First-principles data

DFT (r2SCAN) gives RuPSe (space group P2_1/c) a calculated least direct gap of 0.96 eV.

DFT (r2SCAN) gives Ca2Mg(BO3)2 (space group C2/m) a calculated least direct gap of 5.09 eV.

DFT (r2SCAN) predicts that Sr2MgH6 (space group P-3m1) has a calculated least direct gap of 3.73 eV.

r²SCAN+rVV10 gives SrI2·H2O (space group Pnma) a calculated least direct gap of 4.21 eV and a calculated band gap with spin-orbit coupling of 3.89 eV.

DFT (r2SCAN) gives NaSmTiO4 (space group P4/nmm) (remark: 4f levels left out) a calculated least direct gap of 3.08 eV.

r²SCAN+U gives ZnCoF4 (space group P21/c) a calculated least direct gap of 3.73 eV.

DFT (r2SCAN) gives Gd2HfO5 (space group Cmcm) a calculated least direct gap of 4.45 eV and a calculated band gap with spin-orbit coupling of 4.23 eV.

DFT (r2SCAN) gives BaSn(BO3)2 (space group R-3) a calculated least direct gap of 4.83 eV and a calculated band gap with spin-orbit coupling of 4.58 eV.

DFT (r2SCAN) predicts that Bi5CuS8 (space group C2) has a calculated least direct gap of 0.32 eV and a calculated band gap with spin-orbit coupling of 0.00 eV.

DFT (r2SCAN) predicts that Li3SrMnN3 (space group R-3) has a calculated least direct gap of 1.44 eV. In experiments on it, the band gap is 1.11 eV (powder, diffuse reflectance).

DFT (r2SCAN) predicts that KLiO (space group Cmce) has a calculated least direct gap of 3.25 eV.

r²SCAN+rVV10 gives Tl3Ge2Br7 (space group I4/mmm) a calculated least direct gap of 0.95 eV and a calculated band gap with spin-orbit coupling of 0.88 eV.

DFT (r2SCAN) predicts that AgCrTiS4 (space group I2_12_12_1) has a calculated least direct gap of 0.19 eV.

r²SCAN+U gives Ni2GaSbO6 (space group R3) a calculated least direct gap of 2.24 eV and a calculated band gap with spin-orbit coupling of 2.21 eV.

r²SCAN+rVV10 gives InSbSe3 (space group Pnma) a calculated least direct gap of 1.44 eV and a calculated band gap with spin-orbit coupling of 1.20 eV. Experiment gives it a band gap of 0.92 eV (optical measurement).

DFT (r2SCAN) predicts that K2Pb2Ge2O7 (space group P-3) has a calculated least direct gap of 3.73 eV and a calculated band gap with spin-orbit coupling of 3.43 eV.